Computed values

At the DFT-r2SCAN level, YHfPt4Zn2 (P-6m2) shows a volume of 17.7 Å³ per atom.
At the AM05 level, SrMgO2 (P4/nmm, no. 129) shows a volume of 13.7 Å³ per atom.
At the DFT-r2SCAN level, Sr2CN2F2 (P-3m1, no. 164) (+1% uniaxial strain along [1-100]) shows a volume of 16.9 Å³ per atom.
At the DFT-r2SCAN level, Au3Ag (Pmm2, no. 25) (at 1.5 GPa) shows a volume of 17.3 Å³ per atom.
At the MS0 level, AuPd2In (P4/mmm, no. 123) shows a volume of 16.2 Å³ per atom.
At the SCAN level, HfSe (I4_1md, no. 109) shows a volume of 19.0 Å³ per atom.
At the DFT-PBEsol level, BaCaBeSb2 (Cmc2_1, no. 36) shows a volume of 28.9 Å³ per atom.
According to DFT-PBEsol, ZrAuZn (I4mm, no. 107) has a volume of 17.3 Å³ per atom.
According to r2SCAN+rVV10, CdCrF6 (R-3, no. 148) has a volume of 12.7 Å³ per atom. Measurements on CdCrF6 (R-3) find a volume of 13.42 Å³/atom (diffraction).
At the DFT-PBEsol level, Ba8SbP3 (Amm2, no. 38) shows a volume of 35.6 Å³ per atom.
According to DFT (LDA), BaMg2SeS2 (Immm) (-3% uniaxial strain along [001]) has a volume of 22.6 Å³ per atom.
According to TM, MgCd5S2Te4 (P3m1) has a volume of 30.8 Å³ per atom.
At the DFT (LDA) level, ZnGeSb (P-3m1, no. 164) shows a volume of 25.3 Å³ per atom.
At the DFT-r2SCAN level, HfIr2Ga (Fmmm, no. 69) shows a volume of 15.6 Å³ per atom.
According to r2SCAN+D3(BJ), tribromoborane (BBr3) (P6_3/m, no. 176) (at 3 GPa) has a volume of 24.9 Å³ per atom. In experiments on BBr3 (P63/m) at ambient pressure, the volume is 30.65 Å³/atom (diffraction).
According to PET-OMat-S (machine-learned potential), V3Cr (P4/mmm, no. 123) has a volume of 12.9 Å³ per atom.
At the DFT-PBEsol level, SnGe (P3m1) shows a volume of 28.6 Å³ per atom.
According to DFT-r2SCAN, FeRhSi2 (P4/mmm, no. 123) has a volume of 11.8 Å³ per atom.
At the PBEsol+U level, LuRu2B2 (I4/mmm) shows a volume of 13.5 Å³ per atom.
According to DFT-HSE06, Sr2AgAu3Al6 (P-6m2, no. 187) has a volume of 20.1 Å³ per atom.
According to r2SCAN+D3(BJ), SrCaHf2N4 (P4mm, no. 99) (+1.6% biaxial strain in the (001) plane) has a volume of 16.3 Å³ per atom.
At the PET-OMAD-S (machine-learned potential) level, strontium zinc oxide (SrZnO2) (R-3m, no. 166) (at 6 GPa) shows a volume of 16.9 Å³ per atom. Measurements on SrZnO2 (Pnma) at ambient pressure find a volume of 13.90 Å³/atom (diffraction).
According to DFT-PBEsol, orthorhombic osmium diboride (at 1.5 GPa) has a volume of 9.0 Å³ per atom. Measurements on OsB2 (Pmmn) at ambient pressure find a volume of 9.18 Å³/atom (diffraction).
According to PET-OMat-S (machine-learned potential), diplatinum silicide (Pt2Si) (P4/nmm, no. 129) has a volume of 15.3 Å³ per atom. When Pt2Si (I4/mmm) is measured, the volume is 15.49 Å³/atom (diffraction).
According to PET-OMat-S (machine-learned potential), CaAuZn2Ge (I4mm, no. 107) has a volume of 19.9 Å³ per atom.
At the DFT-r2SCAN level, Zn4SSe2Te (P-4m2) shows a volume of 23.3 Å³ per atom.
At the TM level, Mg2Ir2P (P4/mbm) shows a volume of 15.9 Å³ per atom.
At the DFT-r2SCAN level, Cu2CoGeSe4 (I-42m) shows a volume of 21.3 Å³ per atom.
At the DFT-r2SCAN level, CsRbAu2Cl2F4 (Cm, no. 8) shows a volume of 25.6 Å³ per atom.
At the HSE06+D3(BJ) level, ZrAuF6 (P-1) shows a volume of 15.6 Å³ per atom.
According to rev-vdW-DF2, Sr2Ag3In (Cm, no. 8) (at 3 GPa) has a volume of 25.1 Å³ per atom.
At the rVV10 level, GeSb2S4 (R-3m, no. 166) (-2% biaxial strain in the (0001) plane) shows a volume of 23.5 Å³ per atom.